| compound | symmetry | system | functional | calculated band gap [eV] | lab value |
|---|---|---|---|---|---|
| LiZnN | F-43m | - | r2SCANh | 1.78 | band gap 1.98 eV (photoacoustic spectroscopy) |
| ZnInAlS$_4$ | P2$_1$/m, monoclinic | - | HSE06 | 3.27 | - |
| Pb$_{15}$ZnTe$_{16}$ | Im$\bar{3}$m, cubic | - | HSEsol | 0.63 | - |
| Mg$_2$HgTe$_3$ | Cc, monoclinic | - | G0W0 with spin-orbit coupling | 2.27 | - |
| In7Ga24SiN32 | P-43m | - | r2SCANh | 0.00 | - |
| Ba$_3$B$_6$O$_{11}$F$_2$ | P2$_1$, monoclinic | - | HSE06 | 7.17 | - |
| SrIn$_2$Se$_2$S$_2$ | Cccm, orthorhombic | start: r²SCAN | GW (G0W0 from r2SCAN) | 3.35 | - |
| AcAs | Fm$\bar{3}$m, cubic | - | HSE06 | 0.43 | - |
| Rb6HgSe4 | P63mc | - | DD-RSH-CAM with spin-orbit coupling | 3.12 | - |
| MgSe$_2$O$_5$ | Pbcn, orthorhombic | - | r2SCAN | 3.51 | - |
| CsV$_3$O$_8$ | P2$_1$/m, monoclinic | - | HSE06 | 3.45 | - |
| Ba7SrCu16O16 | I-42m | - | r2SCANh | 2.40 | - |
| CdAlAsSe | Pmn21 | - | HSE06 | 1.99 | - |
| RbAu$_3$Se$_2$ | P$\bar{3}$m1, trigonal | - | G0W0 with spin-orbit coupling | 2.05 | - |
| Bi$_4$SeS$_5$ | P2$_1$/m, monoclinic | - | r2SCAN+rVV10 | 1.55 | - |
| Cu$_2$MgSiS$_4$ | Pmn2$_1$, orthorhombic | - | DD-RSH-CAM with spin-orbit coupling | 3.82 | band gap 3.2 eV (powder, UV/Vis/NIR diffuse reflectance) |